Relaxed structures from a DFT study of Mo on Zn's site in ZnTe (F-43m)

They can include metastable forms and reference structures, such as a clean host or a free molecule. Learned potentials proposed many of the starting structures, and made any amorphous part.

A periodic cell (MoTe27Zn26, charge +1, net moment 3 μB), relaxed in DD-RSH-CAM with forces of up to 0.11 eV/Å left:
54
Lattice="9.1221 0 -9.1221 0 9.1221 -9.1221 9.1221 9.1221 0" pbc="T T T"
Te 13.694 13.698 -16.718
Te 16.743 16.762 -16.748
Te 10.761 10.597 -16.6
Zn 9.119 12.173 -15.171
Te 7.613 10.639 -13.666
Te 13.684 10.689 -13.682
Te 10.651 13.698 -13.671
Te 16.719 13.697 -13.692
Te 13.683 16.725 -13.683
Te 10.644 7.587 -13.65
Zn 6.09 6.097 -12.152
Zn 9.127 9.125 -12.143
Zn 12.148 12.171 -12.144
Te 16.609 10.58 -10.76
Te 10.622 4.523 -10.622
Te 7.606 7.598 -10.637
Te 13.649 7.584 -10.646
Te 4.576 10.639 -10.63
Te 10.638 10.644 -10.637
Te 7.608 13.686 -10.636
Te 13.674 13.696 -10.644
Te 10.618 16.761 -10.622
Mo 9.124 0.136 -9.12
Zn 3.053 6.092 -9.086
Zn 9.123 6.088 -9.12
Zn 6.099 9.125 -9.116
Zn 12.146 9.123 -9.126
Zn 3.068 12.171 -9.124
Zn 9.122 12.164 -9.121
Zn 15.181 12.167 -9.115
Te 7.621 4.523 -7.62
Te 4.593 7.587 -7.598
Te 10.638 7.598 -7.606
Te 7.606 10.644 -7.606
Te 13.667 10.637 -7.612
Te 10.634 13.686 -7.608
Zn 6.063 0.055 -6.059
Zn 3.037 3.051 -6.085
Zn 6.094 6.038 -6.094
Zn 0.033 6.091 -6.068
Zn 12.156 6.097 -6.089
Zn 9.118 9.123 -6.098
Zn 6.098 12.171 -6.097
Zn 3.14 9.042 -5.98
Te 4.56 4.545 -4.561
Te 7.598 7.585 -4.595
Te 10.631 10.637 -4.577
Zn 3.062 0.055 -3.059
Zn 9.092 6.088 -3.054
Zn 5.981 9.037 -3.141
Zn 9.128 12.169 -3.066
Zn 6.085 3.052 -3.035
Zn 3.027 6.038 -3.027
Zn 6.069 6.089 -0.032

A periodic cell (MoTe27Zn26), relaxed in DD-RSH-CAM:
54
Lattice="9.1221 0 -9.1221 0 9.1221 -9.1221 9.1221 9.1221 0" pbc="T T T"
Te 10.646 10.642 -16.737
Te 13.686 13.686 -16.732
Te 16.723 16.716 -16.726
Te 10.652 7.613 -13.69
Te 7.611 10.652 -13.692
Te 13.691 10.667 -13.693
Te 10.653 13.688 -13.697
Te 16.731 13.688 -13.687
Te 13.691 16.739 -13.691
Zn 6.092 6.1 -12.168
Zn 9.13 9.138 -12.171
Zn 12.169 12.18 -12.167
Te 10.649 4.573 -10.651
Te 13.687 7.612 -10.653
Te 4.57 10.652 -10.651
Te 10.65 10.65 -10.651
Te 7.61 13.69 -10.653
Te 10.657 16.716 -10.658
Te 7.61 7.612 -10.65
Te 16.732 10.643 -10.647
Te 13.695 13.688 -10.65
Zn 6.09 3.055 -9.125
Zn 3.063 6.088 -9.122
Zn 9.129 6.096 -9.128
Zn 6.09 9.139 -9.13
Zn 12.171 9.138 -9.128
Zn 9.133 12.18 -9.132
Mo 9.127 18.217 -9.134
Te 7.607 4.573 -7.608
Te 4.572 7.613 -7.607
Te 10.648 7.611 -7.611
Te 7.613 10.65 -7.613
Te 13.689 10.651 -7.61
Te 10.651 13.691 -7.609
Zn 6.088 0.018 -6.087
Zn 3.048 3.054 -6.087
Zn 9.129 3.057 -6.091
Zn 0.014 6.086 -6.076
Zn 6.088 6.095 -6.087
Zn 12.171 6.101 -6.091
Zn 3.058 9.138 -6.081
Zn 9.131 9.138 -6.088
Zn 6.096 12.178 -6.095
Te 4.567 4.568 -4.569
Te 7.606 7.612 -4.572
Te 10.648 10.651 -4.568
Zn 3.053 0.018 -3.05
Zn 9.125 6.085 -3.064
Zn 6.078 9.137 -3.058
Zn 0.011 3.056 -3.046
Zn 6.09 3.054 -3.05
Zn 3.048 6.096 -3.048
Zn 3.047 3.055 -0.012
Zn 6.076 6.084 -0.015

A periodic cell (MoTe27Zn26, net moment 4 μB), relaxed in DD-RSH-CAM with forces of up to 0.12 eV/Å left:
54
Lattice="9.1221 0 -9.1221 0 9.1221 -9.1221 9.1221 9.1221 0" pbc="T T T"
Te 10.719 10.727 -16.655
Te 13.692 13.695 -16.729
Te 16.722 16.628 -16.714
Zn 12.182 9.139 -15.199
Te 10.652 7.613 -13.693
Te 7.614 10.645 -13.705
Te 13.69 10.651 -13.694
Te 10.657 13.696 -13.692
Te 16.726 13.697 -13.694
Te 13.691 16.75 -13.692
Zn 9.137 3.085 -12.185
Zn 6.09 6.102 -12.169
Zn 12.171 6.102 -12.167
Zn 9.132 9.138 -12.173
Zn 12.173 12.175 -12.172
Te 7.609 7.614 -10.651
Te 13.695 7.614 -10.651
Te 10.651 10.652 -10.651
Te 16.655 10.734 -10.735
Te 7.599 13.673 -10.662
Te 13.689 13.697 -10.653
Te 10.661 16.629 -10.667
Te 10.65 4.574 -10.65
Te 4.554 10.645 -10.646
Zn 6.079 3.08 -9.125
Zn 12.18 3.078 -9.132
Zn 3.073 6.069 -9.104
Zn 9.13 6.098 -9.129
Zn 6.088 9.139 -9.128
Zn 12.173 9.138 -9.131
Zn 9.132 12.179 -9.131
Te 7.608 4.574 -7.609
Te 4.566 7.614 -7.609
Te 10.65 7.614 -7.61
Te 13.706 10.643 -7.615
Te 7.611 10.653 -7.611
Te 10.662 13.672 -7.599
Zn 6.11 0.006 -6.107
Zn 3.058 3.037 -6.081
Zn 9.126 3.082 -6.076
Zn 0.035 6.065 -6.061
Zn 6.09 6.101 -6.089
Zn 12.172 6.101 -6.091
Zn 9.129 9.138 -6.086
Zn 6.089 12.174 -6.09
Te 4.568 4.57 -4.569
Te 7.608 7.613 -4.567
Te 10.645 10.644 -4.556
Zn 6.081 3.038 -3.056
Zn 9.106 6.064 -3.077
Zn 6.076 9.137 -3.063
Zn 3.03 0.006 -3.03
Zn 6.067 6.067 -0.031
Mo 9.123 9.133 -0.015

A periodic cell (MoTe27Zn26, charge -1, net moment 1 μB), relaxed in DD-RSH-CAM:
54
Lattice="9.1221 0 -9.1221 0 9.1221 -9.1221 9.1221 9.1221 0" pbc="T T T"
Zn 12.081 12.076 -18.158
Zn 15.197 15.214 -18.056
Te 10.484 10.454 -16.901
Te 16.838 16.859 -16.835
Te 13.662 13.628 -16.696
Zn 12.101 9.226 -15.274
Zn 9.215 12.066 -15.303
Zn 18.212 15.271 -15.252
Zn 15.242 12.183 -15.162
Zn 12.2 15.216 -15.178
Te 10.667 7.619 -13.683
Te 13.696 10.636 -13.683
Te 7.611 10.669 -13.684
Te 10.683 13.617 -13.728
Te 16.765 13.697 -13.654
Te 13.7 16.754 -13.667
Zn 6.091 6.094 -12.154
Zn 9.131 9.14 -12.173
Zn 9.32 15.195 -12.187
Zn 12.198 6.131 -12.124
Zn 15.285 9.342 -12.088
Zn 18.219 12.111 -12.089
Zn 6.114 12.213 -12.136
Zn 12.212 12.179 -12.137
Te 10.676 4.562 -10.627
Te 7.62 7.612 -10.629
Te 13.756 7.65 -10.588
Te 4.568 10.667 -10.64
Te 10.655 10.653 -10.631
Te 13.711 13.693 -10.606
Te 7.649 13.76 -10.609
Te 10.529 16.843 -10.541
Te 16.956 10.522 -10.41
Zn 15.273 12.108 -9.15
Zn 12.113 15.265 -9.155
Zn 9.135 6.072 -9.112
Zn 6.075 9.138 -9.118
Zn 12.188 9.16 -9.081
Zn 9.155 12.2 -9.093
Te 7.62 4.558 -7.575
Te 4.565 7.614 -7.585
Te 10.66 7.6 -7.586
Te 7.619 10.649 -7.594
Te 13.691 10.684 -7.574
Te 10.663 13.711 -7.578
Zn 3.067 3.096 -6.052
Zn 6.12 6.124 -6.053
Zn 15.246 9.115 -6.131
Zn 9.164 9.155 -6.054
Te 10.668 10.682 -4.551
Te 4.591 4.605 -4.531
Te 7.661 7.636 -4.49
Zn 12.112 9.115 -2.998
Mo 7.677 7.679 -1.444

A periodic cell (MoTe27Zn26, charge +4), relaxed in DD-RSH-CAM with forces of up to 0.14 eV/Å left:
54
Lattice="9.1221 0 -9.1221 0 9.1221 -9.1221 9.1221 9.1221 0" pbc="T T T"
Te 10.521 10.541 -16.856
Te 13.697 13.694 -16.682
Te 16.745 16.773 -16.744
Te 10.636 7.609 -13.655
Te 13.688 10.712 -13.678
Te 10.684 13.696 -13.666
Te 16.692 13.691 -13.691
Te 13.684 16.697 -13.681
Te 7.626 10.613 -13.648
Zn 6.109 6.113 -12.135
Zn 9.136 9.112 -12.11
Zn 12.128 12.145 -12.119
Te 13.677 13.69 -10.673
Te 10.62 4.585 -10.622
Te 7.604 7.604 -10.639
Te 13.655 7.605 -10.641
Te 4.594 10.612 -10.617
Te 10.637 10.634 -10.636
Te 7.615 13.648 -10.628
Te 10.631 16.773 -10.612
Te 16.82 10.57 -10.535
Zn 9.123 6.14 -9.121
Zn 6.133 9.112 -9.108
Zn 12.114 9.107 -9.138
Zn 9.118 12.116 -9.125
Mo 9.107 18.178 -9.137
Zn 5.953 3.168 -8.982
Zn 3.126 5.999 -9.002
Te 7.623 4.585 -7.623
Te 4.589 7.609 -7.607
Te 10.639 7.603 -7.605
Te 7.606 10.633 -7.606
Te 13.646 10.61 -7.629
Te 10.622 13.646 -7.621
Zn 3.044 3.05 -6.077
Zn 6.064 6.064 -6.061
Zn 12.138 6.118 -6.106
Zn 9.106 9.107 -6.129
Zn 6.124 12.145 -6.116
Zn 5.978 0.131 -5.978
Zn 0.116 6.002 -5.998
Zn 8.98 3.19 -5.932
Zn 3.171 9.005 -5.95
Te 4.556 4.536 -4.564
Te 7.603 7.605 -4.588
Te 10.614 10.61 -4.597
Zn 0.136 3.168 -3.168
Zn 3.143 0.131 -3.144
Zn 9.012 6.011 -3.115
Zn 3.059 6.065 -3.059
Zn 5.975 9.016 -3.146
Zn 6.074 3.057 -3.047
Zn 3.187 3.189 -0.144
Zn 6.003 6.007 -0.113

A periodic cell (MoTe27Zn26, charge -4), relaxed in DD-RSH-CAM:
54
Lattice="9.1221 0 -9.1221 0 9.1221 -9.1221 9.1221 9.1221 0" pbc="T T T"
Zn 15.334 15.326 -18.093
Te 16.954 17.016 -16.944
Te 13.687 13.69 -16.782
Te 10.858 10.578 -16.501
Zn 9.18 12.07 -15.253
Zn 18.114 15.328 -15.334
Zn 15.298 18.137 -15.293
Zn 15.192 12.217 -15.211
Zn 12.187 15.163 -15.205
Te 10.624 7.545 -13.674
Te 7.576 10.637 -13.689
Te 13.717 10.711 -13.664
Te 10.618 13.698 -13.69
Te 16.746 13.72 -13.713
Te 13.686 16.75 -13.702
Zn 9.132 9.128 -12.194
Zn 12.176 12.216 -12.182
Zn 15.191 15.182 -12.186
Zn 12.094 6.043 -12.093
Zn 9.282 15.323 -12.052
Zn 12.092 18.139 -12.096
Te 16.581 10.543 -10.822
Te 4.564 10.635 -10.68
Te 7.607 13.756 -10.651
Te 10.605 4.427 -10.642
Te 13.682 7.541 -10.615
Te 7.613 7.584 -10.643
Te 10.647 10.656 -10.646
Te 13.671 13.721 -10.622
Te 10.442 17.014 -10.442
Zn 12.046 15.334 -9.263
Zn 15.223 12.061 -9.245
Mo 9.163 0.566 -9.106
Zn 9.123 5.995 -9.137
Zn 6.062 9.128 -9.126
Zn 12.193 9.123 -9.131
Zn 2.987 12.05 -9.074
Zn 9.134 12.247 -9.125
Te 7.615 4.427 -7.658
Te 4.581 7.551 -7.628
Te 10.637 7.571 -7.623
Te 13.701 10.633 -7.591
Te 7.611 10.657 -7.613
Te 10.666 13.743 -7.592
Zn 6.16 6.039 -6.169
Zn 3.057 3.067 -6.091
Zn 9.127 9.124 -6.07
Zn 3.169 9.028 -5.958
Te 4.572 4.615 -4.563
Te 7.645 7.538 -4.583
Te 10.675 10.634 -4.571
Zn 6.007 9.017 -3.133
Zn 9.03 12.07 -3.052
Zn 6.099 3.078 -3.032

A periodic cell (MoTe27Zn26, charge -4, net moment 2 μB), relaxed in DD-RSH-CAM with forces of up to 0.10 eV/Å left:
54
Lattice="9.1221 0 -9.1221 0 9.1221 -9.1221 9.1221 9.1221 0" pbc="T T T"
Mo 9.432 9.553 -17.971
Zn 15.266 15.247 -18.041
Te 13.56 13.622 -16.958
Te 16.864 16.879 -16.773
Te 11.218 10.845 -16.353
Zn 15.056 12.306 -15.296
Zn 12.135 15.005 -15.255
Zn 9.112 6.188 -15.234
Zn 6.137 9.036 -15.151
Te 10.437 13.554 -13.876
Te 16.683 13.762 -13.756
Te 13.614 16.651 -13.767
Te 7.616 10.688 -13.708
Te 10.672 7.585 -13.605
Te 13.807 10.726 -13.575
Zn 12.09 12.304 -12.309
Zn 9.029 3.165 -12.15
Zn 6.072 6.151 -12.184
Zn 9.127 9.204 -12.177
Zn 12.211 6.116 -12.077
Zn 3.14 9.041 -12.103
Zn 15.325 9.236 -12.056
Zn 6.165 12.179 -12.101
Zn 9.398 15.208 -12.148
Te 13.632 13.745 -10.691
Te 10.662 4.62 -10.609
Te 13.772 7.639 -10.586
Te 7.593 7.668 -10.646
Te 4.561 10.719 -10.621
Te 10.686 10.694 -10.637
Te 16.804 10.694 -10.557
Te 7.666 13.781 -10.609
Te 10.62 16.853 -10.525
Zn 6.082 3.132 -9.197
Zn 9.111 6.127 -9.125
Zn 3.033 6.172 -9.135
Zn 6.046 9.203 -9.099
Zn 12.215 9.173 -9.092
Zn 9.142 12.214 -9.1
Te 7.623 4.594 -7.597
Te 4.649 7.559 -7.556
Te 10.661 7.638 -7.586
Te 7.607 10.692 -7.555
Te 13.754 10.68 -7.564
Te 10.692 13.716 -7.556
Zn 8.507 2.076 -7.146
Zn 3.08 3.05 -6.025
Zn 6.197 6.107 -6.027
Zn 9.155 9.172 -6.026
Zn 3.209 9.036 -5.911
Te 4.62 4.594 -4.51
Te 7.684 7.624 -4.464
Te 10.676 10.681 -4.467
Zn 1.912 2.033 -0.848

A periodic cell (MoTe27Zn26, charge -3, net moment 3 μB), relaxed in DD-RSH-CAM:
54
Lattice="9.1221 0 -9.1221 0 9.1221 -9.1221 9.1221 9.1221 0" pbc="T T T"
Zn 15.276 15.296 -18.156
Zn 12.115 12.111 -18.143
Te 10.521 10.508 -16.855
Te 16.917 16.922 -16.8
Te 13.715 13.696 -16.731
Zn 9.229 12.109 -15.261
Zn 18.175 15.264 -15.264
Zn 15.263 18.187 -15.266
Zn 12.123 9.227 -15.25
Zn 15.214 12.186 -15.174
Zn 12.197 15.194 -15.175
Te 10.654 7.598 -13.699
Te 7.604 10.657 -13.703
Te 10.641 13.695 -13.658
Te 16.761 13.685 -13.661
Te 13.699 16.743 -13.672
Te 13.725 10.629 -13.648
Zn 6.093 6.085 -12.158
Zn 9.138 9.143 -12.191
Zn 12.198 12.185 -12.161
Zn 12.167 6.12 -12.123
Zn 18.19 12.1 -12.087
Zn 6.116 12.17 -12.134
Zn 9.23 15.295 -12.088
Zn 12.109 18.188 -12.105
Zn 15.325 9.273 -12.038
Te 10.665 4.544 -10.637
Te 7.622 7.613 -10.627
Te 13.661 7.646 -10.63
Te 10.659 10.648 -10.639
Te 4.551 10.657 -10.644
Te 7.625 13.656 -10.625
Te 13.711 13.683 -10.613
Te 16.994 10.571 -10.377
Te 10.582 16.927 -10.444
Zn 15.281 12.098 -9.182
Zn 12.114 15.261 -9.195
Zn 9.139 6.056 -9.108
Zn 6.06 9.142 -9.108
Zn 12.177 9.121 -9.106
Zn 9.13 12.178 -9.12
Te 7.61 4.544 -7.583
Te 4.554 7.597 -7.592
Te 10.661 7.585 -7.583
Te 7.615 10.645 -7.588
Te 13.692 10.657 -7.59
Te 10.655 13.694 -7.595
Zn 3.063 3.073 -6.064
Zn 6.127 6.12 -6.074
Zn 9.143 9.12 -6.062
Te 7.62 7.645 -4.576
Te 10.661 10.658 -4.553
Te 4.588 4.589 -4.537
Mo 7.752 7.766 -1.386

A periodic cell (MoTe27Zn26, net moment 2 μB), relaxed in DD-RSH-CAM:
54
Lattice="9.1221 0 -9.1221 0 9.1221 -9.1221 9.1221 9.1221 0" pbc="T T T"
Te 16.782 16.754 -16.77
Te 13.702 13.705 -16.719
Te 10.781 10.648 -16.568
Zn 9.127 12.178 -15.168
Zn 15.225 18.228 -15.221
Te 10.646 7.573 -13.65
Te 7.599 10.633 -13.68
Te 13.683 10.679 -13.682
Te 10.647 13.707 -13.668
Te 16.722 13.702 -13.693
Te 13.683 16.737 -13.682
Zn 6.08 6.093 -12.161
Zn 9.125 9.127 -12.158
Zn 6.079 12.16 -12.159
Zn 12.152 12.176 -12.153
Zn 12.141 18.227 -12.143
Te 16.594 10.629 -10.786
Te 10.63 4.515 -10.618
Te 7.606 7.597 -10.639
Te 13.665 7.579 -10.64
Te 4.557 10.63 -10.642
Te 10.64 10.641 -10.639
Te 7.6 13.678 -10.646
Te 13.666 13.703 -10.644
Te 10.582 16.756 -10.594
Mo 9.127 0.227 -9.115
Zn 9.122 6.077 -9.121
Zn 6.083 9.125 -9.12
Zn 12.161 9.125 -9.122
Zn 3.071 12.161 -9.096
Zn 9.121 12.171 -9.121
Zn 15.18 12.156 -9.147
Zn 6.104 15.224 -9.122
Zn 12.139 15.224 -9.121
Te 7.614 4.514 -7.626
Te 4.577 7.578 -7.606
Te 10.638 7.596 -7.605
Te 7.602 10.64 -7.605
Te 13.686 10.631 -7.603
Te 10.641 13.678 -7.599
Zn 6.091 6.038 -6.109
Zn 0.009 6.098 -6.087
Zn 12.167 6.095 -6.081
Zn 9.12 9.126 -6.084
Zn 6.094 12.176 -6.088
Zn 12.165 12.161 -6.084
Zn 3.121 9.054 -5.994
Te 4.56 4.548 -4.562
Te 7.595 7.572 -4.596
Te 10.644 10.633 -4.565
Zn 6.004 9.055 -3.126
Zn 9.118 12.17 -3.066
Zn 3.03 6.04 -3.014
Zn 9.112 6.1 -3.032

A periodic cell (MoTe27Zn26, net moment 4 μB), relaxed in DD-RSH-CAM:
54
Lattice="9.1221 0 -9.1221 0 9.1221 -9.1221 9.1221 9.1221 0" pbc="T T T"
Zn 12.19 12.199 -18.227
Te 13.697 13.706 -16.709
Te 16.752 16.648 -16.73
Te 10.724 10.724 -16.627
Zn 6.116 9.12 -15.23
Zn 12.183 9.119 -15.176
Zn 15.205 12.166 -15.202
Te 10.656 7.593 -13.673
Te 7.614 10.629 -13.688
Te 13.682 10.658 -13.683
Te 10.658 13.706 -13.67
Te 16.708 13.705 -13.694
Te 13.683 16.759 -13.682
Zn 9.121 3.085 -12.195
Zn 6.076 6.105 -12.165
Zn 9.129 9.119 -12.158
Zn 6.07 12.131 -12.167
Zn 12.163 12.166 -12.161
Te 16.639 10.726 -10.743
Te 7.59 13.65 -10.652
Te 13.669 13.705 -10.655
Te 10.644 4.553 -10.639
Te 7.604 7.6 -10.638
Te 13.687 7.595 -10.649
Te 4.547 10.627 -10.626
Te 10.645 10.637 -10.643
Te 10.617 16.651 -10.63
Mo 9.116 0.082 -9.124
Zn 3.044 6.068 -9.093
Zn 9.122 6.079 -9.121
Zn 6.081 9.118 -9.114
Zn 12.164 9.117 -9.128
Zn 9.122 12.16 -9.121
Zn 15.178 12.198 -9.135
Te 7.6 4.553 -7.604
Te 4.558 7.596 -7.593
Te 10.639 7.598 -7.606
Te 7.598 10.637 -7.601
Te 13.698 10.624 -7.617
Te 10.654 13.647 -7.59
Zn 0.038 6.061 -6.062
Zn 6.078 6.065 -6.086
Zn 12.169 6.105 -6.076
Zn 9.116 9.118 -6.084
Zn 12.177 12.128 -6.074
Zn 9.128 3.085 -6.046
Te 4.56 4.537 -4.561
Te 7.589 7.593 -4.569
Te 10.629 10.627 -4.555
Zn 9.088 6.064 -3.055
Zn 6.06 9.117 -3.067
Zn 3.046 6.066 -3.033
Zn 12.131 9.121 -3.01
Zn 6.08 6.069 -0.023

A periodic cell (MoTe27Zn26, charge -2, net moment 2 μB), relaxed in DD-RSH-CAM:
54
Lattice="9.1221 0 -9.1221 0 9.1221 -9.1221 9.1221 9.1221 0" pbc="T T T"
Zn 12.095 12.102 -18.144
Te 10.489 10.492 -16.884
Te 16.865 16.869 -16.861
Te 13.693 13.673 -16.72
Zn 12.099 9.233 -15.269
Zn 9.223 12.1 -15.279
Zn 18.205 15.274 -15.282
Zn 15.252 18.193 -15.296
Zn 15.225 12.196 -15.169
Zn 12.196 15.208 -15.173
Te 10.685 7.592 -13.692
Te 7.621 10.617 -13.726
Te 13.69 10.657 -13.676
Te 10.64 13.678 -13.68
Te 16.754 13.725 -13.672
Te 13.689 16.767 -13.674
Zn 6.082 6.111 -12.157
Zn 9.151 9.126 -12.188
Zn 6.095 12.081 -12.157
Zn 9.086 3.057 -12.081
Zn 12.254 6.143 -12.119
Zn 15.312 9.39 -12.073
Zn 12.191 12.202 -12.148
Zn 9.194 15.178 -12.067
Te 10.707 4.596 -10.628
Te 7.621 7.621 -10.627
Te 13.781 7.658 -10.588
Te 4.522 10.621 -10.63
Te 10.693 10.614 -10.64
Te 7.626 13.54 -10.626
Te 13.683 13.728 -10.612
Te 10.503 16.879 -10.506
Te 16.966 10.625 -10.407
Zn 6.162 3.054 -9.174
Zn 12.066 15.274 -9.163
Zn 9.151 6.086 -9.109
Zn 6.057 9.128 -9.101
Zn 12.235 9.14 -9.084
Zn 9.156 12.097 -9.092
Zn 6.19 15.163 -9.045
Te 7.626 4.592 -7.562
Te 4.545 7.594 -7.575
Te 10.676 7.614 -7.582
Te 7.606 10.612 -7.556
Te 13.718 10.701 -7.59
Te 10.644 13.671 -7.595
Zn 3.074 3.086 -6.057
Zn 6.129 6.138 -6.028
Zn 9.168 9.131 -6.026
Te 4.615 4.571 -4.523
Te 7.646 7.654 -4.488
Te 10.654 10.703 -4.541
Zn 12.066 9.083 -2.997
Mo 7.671 7.762 -1.452

A periodic cell (MoTe27Zn26, charge -2), relaxed in DD-RSH-CAM:
54
Lattice="9.1221 0 -9.1221 0 9.1221 -9.1221 9.1221 9.1221 0" pbc="T T T"
Zn 12.102 12.1 -18.169
Zn 15.262 15.253 -18.051
Te 10.52 10.506 -16.856
Te 16.916 16.925 -16.867
Te 13.69 13.662 -16.71
Zn 12.118 9.222 -15.254
Zn 9.202 12.098 -15.274
Zn 18.184 15.278 -15.282
Zn 15.262 18.194 -15.294
Zn 15.234 12.183 -15.166
Zn 12.191 15.21 -15.179
Te 10.661 7.597 -13.693
Te 7.605 10.644 -13.697
Te 13.713 10.635 -13.656
Te 10.657 13.662 -13.684
Te 16.765 13.695 -13.656
Te 13.694 16.758 -13.675
Zn 6.086 6.098 -12.16
Zn 9.148 9.139 -12.181
Zn 12.205 6.122 -12.127
Zn 15.318 9.346 -12.055
Zn 18.186 12.091 -12.068
Zn 6.11 12.178 -12.141
Zn 12.201 12.184 -12.138
Zn 9.319 15.257 -12.112
Zn 12.074 18.195 -12.106
Te 10.663 4.559 -10.635
Te 7.622 7.617 -10.628
Te 13.766 7.613 -10.624
Te 4.554 10.645 -10.646
Te 10.66 10.647 -10.622
Te 7.602 13.74 -10.648
Te 13.71 13.696 -10.605
Te 10.5 16.926 -10.454
Te 17 10.493 -10.368
Zn 15.298 12.092 -9.187
Zn 12.083 15.279 -9.186
Zn 9.152 6.085 -9.101
Zn 6.067 9.139 -9.102
Zn 12.243 9.13 -9.111
Zn 9.12 12.22 -9.128
Te 7.615 4.559 -7.591
Te 4.555 7.597 -7.59
Te 10.67 7.625 -7.582
Te 7.626 10.646 -7.589
Te 13.707 10.684 -7.584
Te 10.653 13.707 -7.593
Zn 3.061 3.088 -6.064
Zn 6.124 6.121 -6.05
Zn 9.141 9.13 -6.01
Te 4.587 4.584 -4.542
Te 7.624 7.615 -4.489
Te 10.663 10.684 -4.54
Mo 7.611 7.612 -1.516

A periodic cell (MoTe27Zn26, charge -1, net moment 3 μB), relaxed in DD-RSH-CAM:
54
Lattice="9.1221 0 -9.1221 0 9.1221 -9.1221 9.1221 9.1221 0" pbc="T T T"
Zn 12.054 12.053 -18.17
Te 10.463 10.429 -16.915
Te 16.776 16.777 -16.882
Te 13.639 13.581 -16.695
Zn 12.098 9.245 -15.276
Zn 9.2 12.049 -15.323
Zn 15.252 12.184 -15.164
Zn 12.192 15.186 -15.178
Te 10.703 7.607 -13.691
Te 7.621 10.594 -13.732
Te 13.694 10.661 -13.678
Te 10.673 13.579 -13.736
Te 16.746 13.773 -13.705
Te 13.672 16.764 -13.694
Zn 6.079 6.138 -12.166
Zn 9.151 9.116 -12.185
Zn 6.082 12.053 -12.169
Zn 9.129 3.167 -12.127
Zn 15.322 9.518 -12.051
Zn 12.205 12.184 -12.123
Zn 9.243 15.048 -12.146
Te 10.735 4.636 -10.613
Te 7.624 7.618 -10.626
Te 13.838 7.62 -10.553
Te 4.519 10.596 -10.63
Te 10.702 10.59 -10.634
Te 7.614 13.551 -10.636
Te 13.658 13.774 -10.624
Te 10.482 16.779 -10.598
Te 16.982 10.818 -10.389
Zn 6.116 3.165 -9.125
Zn 9.154 6.104 -9.099
Zn 2.954 6.172 -9.113
Zn 6.065 9.116 -9.1
Zn 12.251 9.128 -9.067
Zn 9.155 12.076 -9.095
Zn 6.108 15.051 -9.004
Te 4.557 7.606 -7.55
Te 10.684 7.616 -7.566
Te 13.721 10.719 -7.599
Te 10.638 13.665 -7.607
Te 7.637 4.632 -7.522
Te 7.614 10.59 -7.547
Zn 0.012 6.17 -6.164
Zn 15.228 9.082 -6.18
Zn 3.066 3.087 -6.06
Zn 6.119 6.154 -5.984
Zn 9.18 9.125 -5.998
Te 4.612 4.559 -4.519
Te 10.647 10.719 -4.529
Te 7.693 7.616 -4.413
Zn 3.153 6.158 -3.011
Zn 12.065 9.087 -3.019
Mo 7.675 7.948 -1.45

A periodic cell (MoTe27Zn26, net moment 4 μB), relaxed in HSE06:
54
Lattice="9.1221 0 -9.1221 0 9.1221 -9.1221 9.1221 9.1221 0" pbc="T T T"
Zn 12.186 12.188 -18.235
Te 13.69 13.676 -16.7
Te 16.728 16.586 -16.676
Te 10.729 10.707 -16.638
Zn 6.109 9.105 -15.2
Zn 12.185 9.117 -15.168
Zn 9.13 12.189 -15.169
Zn 12.169 15.203 -15.191
Te 10.655 7.591 -13.66
Te 7.616 10.626 -13.677
Te 13.69 10.636 -13.669
Te 10.662 13.68 -13.66
Te 16.715 13.676 -13.67
Te 13.684 16.724 -13.663
Zn 6.081 12.152 -12.161
Zn 6.088 6.08 -12.142
Zn 9.131 9.119 -12.144
Zn 12.176 12.156 -12.147
Te 16.686 10.704 -10.739
Te 10.654 4.554 -10.634
Te 7.608 7.591 -10.626
Te 13.703 7.595 -10.63
Te 4.56 10.632 -10.629
Te 10.65 10.632 -10.627
Te 7.599 13.656 -10.643
Te 13.68 13.681 -10.632
Te 10.626 16.662 -10.645
Mo 9.094 0.02 -9.08
Zn 6.094 3.049 -9.129
Zn 3.048 6.073 -9.106
Zn 9.133 6.076 -9.111
Zn 6.085 9.121 -9.109
Zn 12.175 9.117 -9.113
Zn 9.129 12.16 -9.111
Zn 6.068 15.17 -9.125
Te 7.612 4.543 -7.598
Te 4.559 7.592 -7.595
Te 10.651 7.589 -7.592
Te 7.607 10.633 -7.594
Te 13.718 10.617 -7.609
Te 10.66 13.658 -7.588
Zn 3.073 3.03 -6.088
Zn 6.083 6.072 -6.091
Zn 9.129 9.118 -6.075
Zn 6.088 12.154 -6.068
Zn 0.04 6.035 -6.023
Te 4.568 4.551 -4.557
Te 7.601 7.585 -4.57
Te 10.652 10.637 -4.568
Zn 0.028 3.075 -3.066
Zn 9.1 6.054 -3.06
Zn 6.08 9.113 -3.055
Zn 3.029 0.01 -3.024
Zn 3.058 6.082 -3.023
